Formula & Space group & Case & Functional & Remark & Result & experiment \\
\hline
zircon-type ScPO4 & - & - & r²SCAN & - & cell volume per atom 10.5 Å3/atom & volume = 10.50 Å³/atom (diffraction) \\
monoclinic CuF2 & No. 14 & - & OFR2 & - & cell volume per atom 11.4 Å3/atom & volume = 11.45 Å³/atom (diffraction) \\
CrS & No. 15 & - & PBEsol & - & heat of formation -0.56 eV per atom & formation enthalpy = -155.65 kJ/mol (monoclinic, 298 K) \\
alpha-LiBO2 & - & - & r²SCAN+D3 & - & a-axis lattice constant 5.857 angstrom; b 4.345 angstrom; c lattice constant 6.277 angstrom; β angle 116.68 deg & a = 5.853, b = 4.346 Å (monoclinic, infinite BO2 chains, single crystal, P2_1/c setting, single-crystal XRD, on the paper's own axes) \\
mullite-type PbAlO4B & - & - & LDA & - & C33 162 GPa; C44 95.0 GPa; C66 61.4 GPa & - \\
A15 Mo3Si & No. 223 & - & r²SCAN & - & cell volume per atom 14.6 Å3/atom & volume = 14.61 Å³/atom (diffraction) \\
ReK2H9 & No. 189 & at the r2SCAN geometry & B3LYP & - & calculated bandgap energy 6.85 eV & - \\
rock salt LiCl & No. 225 & at the r2SCAN geometry & an optimally tuned hybrid & - & calculated bandgap energy 9.88 eV & band gap = 9.5 eV (NaCl structure, approximate value) \\
Ag2MoI4O14 & C2/c & on the r2SCAN structure & PBEsol-1/2 & - & calculated minimum direct energy gap 2.98 eV & - \\
rock-salt KBr & Fm-3m & - & r²SCAN & - & C33 38.7 GPa; C44 5.3 GPa; C66 5.3 GPa & C44 = 5 GPa (NaCl type, single crystal) \\
orthorhombic MoO3 & - & - & RPBE & it relaxed far from the starting structure; the highest of several in any direction & ν_LO(Γ) 1015 cm^-1 & - \\
body-centered cubic Ta & - & - & HSE06 & - & a-axis lattice constant 3.306 angstrom & a = 3.3 Å (bcc, bulk) \\
gray antimony (Sb) & - & - & r²SCAN & - & bulk modulus K 34 GPa & bulk modulus = 41.1 GPa (298 K) \\
Zn2MoO7Se & No. 4 & - & r²SCAN & - & cell volume per atom 13.9 Å3/atom & volume = 13.87 Å³/atom (293 K, diffraction) \\
antifluorite PbMg2 & - & - & r²SCANh & - & calculated bandgap energy 0.57 eV & - \\
MgBaF4 & No. 36 & - & HSE06 & - & cell volume per atom 14.8 Å3/atom & volume = 14.47 Å³/atom (150 K, diffraction) \\
alpha-AlO2H & - & - & BEEF-vdW & - & C33 220 GPa; C44 89.9 GPa; C66 113 GPa & - \\
Cu2CsI3 & No. 63 & - & PBE0 & - & a-axis lattice constant 11.174 angstrom; b 14.071 angstrom; c lattice constant 5.786 angstrom & a = 10.505, b = 13.147, c = 6.072 Å (diffraction, on the paper's own axes) \\
Ba2Cu3O4Cl2 & I4/mmm & - & r²SCANh & - & heat of formation -1.82 eV per atom & - \\
dimorphite (As4S3) & No. 62 & - & revPBE+D3 & - & a-axis lattice constant 8.663 angstrom; b 7.525 angstrom; c lattice constant 9.850 angstrom & a = 9.12, b = 7.99, c = 10.1 Å (diffraction, on the paper's own axes) \\
NaMgF3 & Pnma & - & PBEsol & - & bulk modulus K 72 GPa & bulk modulus = 81 GPa (orthorhombic perovskite, powder, XRD equation of state) \\
Zn2SiO4 & R-3 & - & r²SCAN & - & heat of formation -2.27 eV per atom & formation enthalpy = -1636.7 kJ/mol (298 K) \\
KBO2 & No. 167 & - & revPBE & - & heat of formation -2.19 eV per atom & formation enthalpy = -981.6 kJ/mol, or -2.543 eV/atom (298.15 K) \\
gadolinium gallium garnet (Ga5Gd3O12) & - & - & r²SCAN & - & compressional wave velocity v_p 6.38 km/s; shear-wave speed 3.49 km/s; Debye temperature T_D 508 K & longitudinal speed of sound = 6.4 km/s (garnet, single crystal, 293 K, Hill average of single-crystal constants, adiabatic, ultrasonic pulse), transverse speed of sound = 3.529 km/s (garnet, single crystal, 298 K, Hill average of single-crystal constants, adiabatic, ultrasonic pulse), Debye temperature = 520 K \\
MoBr3 & Pmmn & - & HSE06+D3 & - & calculated minimum direct energy gap 2.72 eV & - \\
ReB4 & No. 194 & - & r²SCAN+D4 & - & bulk modulus K 327 GPa & - \\
double perovskite FeNaCs2Cl6 & No. 225 & - & HSE06+D3 & - & ω_max(Γ) with LO-TO splitting 310 cm^-1 & - \\
SrNa2GeS4 & No. 161 & - & r²SCAN & - & cell volume per atom 23.4 Å3/atom & volume = 23.15 Å³/atom (296 K, diffraction) \\
Th3N4 & No. 166 & - & HSE06+D3 & - & cell volume per atom 16.3 Å3/atom & volume = 16.94 Å³/atom (diffraction) \\
Ti3Na2O7 & No. 11 & - & PBE0 & - & a-axis lattice constant 8.569 angstrom; b 3.775 angstrom; c lattice constant 9.126 angstrom; β angle 101.65 deg & - \\
KEuSiS4 & P21 & - & revPBE & - & cell volume per atom 28.3 Å3/atom & volume = 24.64 Å³/atom (170 K, diffraction) \\
AlV2C MAX phase & No. 194 & - & rVV10 & - & compressional wave velocity v_p 8.45 km/s; shear-wave speed 5.18 km/s; Debye temperature T_D 740 K & longitudinal speed of sound = 7.989 km/s (polycrystal, ultrasonic speeds of sound), transverse speed of sound = 4.91 km/s (by ultrasonic pulse echo, on a polycrystal), Debye temperature = 658 K (211 MAX phase, calorimetric) \\